Calculated properties

In2GaSb3 (space group P3m1) / DFT (PBEsol) / volume 32.6 Å³ per atom
Ag7LiO4 (space group No. 12), +3% equibiaxial strain in (100) / DFT (PBEsol) / volume 16.6 Å³ per atom
Ag (space group No. 229) / DFT (PBEsol) / volume 16.8 Å³ per atom [measured: Ag (Fm-3m): volume 16.87 Å³/atom (diffraction)]
AlPO4 (space group I-4) / MACE-MPA-0 (machine-learned potential) / volume 16.4 Å³ per atom [measured: AlPO4 (P3121): volume 12.86 Å³/atom (diffraction)]